DFT results

ordered Hf0.5Ti0.5CoPdIn (space group #129) (SL with (m, n) = (2, 2)) was studied in PBEsol, where its mean density of states in a window of roughly ±0.4 eV centred on EF equals 0.646 states/eV per atom, its spin polarisation in the vicinity of the Fermi level equals 7.09 % and its largest single-site spin moment (m_max) equals 0.679 μB.
Within r²SCAN, CuNi3Ca2Si2 (space group #156) is found to have a V/N of 17.0 Å^3/atom.
Within HSE06, Ga2RuNiSc2 (space group #51) (SL with (m, n) = (2, 2)) is found to have a formation energy from the elements of -0.65 eV/atom.
CuDyOSe (space group #129) was studied in PBEsol, where its a equals 3.857 Å, its unit-cell edge length c equals 8.576 Å, its density ρ equals 8.355 g/cm³, its average nearest-neighbour interatomic distance equals 2.351 Å and its average distance from Se to its 4 nearest neighbors equals 2.474 Å. Experimentally, it has a = 3.896 Å.
ordered CoTe0.5Se0.5S (space group #6) (SL with (m, n) = (1, 1)) was studied in MACE-MPA-0 (machine-learned potential), where its Voigt–Reuss–Hill shear modulus equals 58.77 GPa, its Young's modulus (Voigt–Reuss–Hill average) equals 148.7 GPa, its highest Γ-point phonon frequency of the simulation cell equals 279.8 cm-1, its VRH Poisson's ratio equals 0.265, its polycrystalline P-wave velocity equals 5.321 km/s and its polycrystalline transverse sound velocity equals 3.007 km/s.
Within r²SCAN, ZnCo4Hf (space group #216) (remark: doubtful) is found to have a V/N of 12.8 Å^3/atom.
ordered Mo1.5W1.5Ge (space group #148) (SL with (m, n) = (2, 2)) was studied in r²SCAN, where its V/N equals 15.2 Å^3/atom.
CoWTiNb (space group #99) was studied in r²SCAN, where its density ρ equals 10.58 g/cm³, its average nearest-neighbour interatomic distance equals 2.679 Å, its a equals 3.135 Å, its unit-cell edge length c equals 6.128 Å and its average distance from W to its 14 nearest neighbors equals 2.888 Å.
Within r²SCAN, ordered In0.5Ga0.5P (space group #156) (SL with (m, n) = (1, 1)) is found to have a Voigt–Reuss–Hill shear modulus of 42.60 GPa, a Young's modulus (Voigt–Reuss–Hill average) of 107.4 GPa, a VRH Poisson's ratio of 0.261, a HV (empirical estimate) of 6.433 GPa, a polycrystalline P-wave velocity of 5.435 km/s and a polycrystalline transverse sound velocity of 3.091 km/s.
Within PBEsol, ordered K0.5Na0.5CuSe (space group #164) is found to have a formation energy from the elements of -0.63 eV/atom.
B4SbAsP2 (space group #6) (SL with (m, n) = (1, 1)) was studied in PET-OMat-S (machine-learned potential), where its bulk modulus K equals 131 GPa.
Ni3Cu3Pt2Co4 (space group #25) (SL with (m, n) = (1, 1)) was studied in SevenNet-0 (machine-learned potential), where its Voigt–Reuss–Hill shear modulus equals 56.85 GPa, its Young's modulus (Voigt–Reuss–Hill average) equals 155.1 GPa, its VRH Poisson's ratio equals 0.364, its polycrystalline P-wave velocity equals 4.832 km/s, its polycrystalline transverse sound velocity equals 2.235 km/s and its elastic-constant Debye temperature TD equals 326.7 K.
ordered Hf0.5Ti0.5Cr2 (space group #216) (SL with (m, n) = (1, 1)) was studied in HISS, where its mean density of states in a window of roughly ±0.4 eV centred on EF equals 0.399 states/eV per atom, its Voigt–Reuss–Hill shear modulus equals 57.74 GPa, its Young's modulus (Voigt–Reuss–Hill average) equals 160.0 GPa, its highest Γ-point phonon frequency of the simulation cell equals 359.5 cm-1, its VRH Poisson's ratio equals 0.386 and its polycrystalline P-wave velocity equals 5.920 km/s.
ordered Na0.5Li0.5ScS2 (space group #156) (SL with (m, n) = (1, 1)) was studied in HSE06, where its median optical transition energy equals 6.444 eV.
Within r²SCAN, ordered Ba0.5Sr0.5Ga3Al (space group #31) (SL with (m, n) = (2, 2)) is found to have an average distance from Sr to its 16 nearest neighbors of 3.474 Å.
BiIn (space group #10) (SL with (m, n) = (3, 3)) was studied in PBEsol, where its average distance from Bi to its 6 nearest neighbors equals 3.222 Å and its average distance from In to its 6 nearest neighbors equals 3.163 Å.